Simulation summary

DFT (LDA) gives HAlO2 (Pa-3, cubic) (+0.8% uniaxial strain along [001]) an effective mass of electrons of 0.38 m₀. In experiments on Ir (Fm-3m), the volume is 14.15 Å³/atom (diffraction). r2SCAN+rVV10 predicts that fcc Ir (Fm-3m, cubic) has an average volume per atom of 14.2 A^3/atom.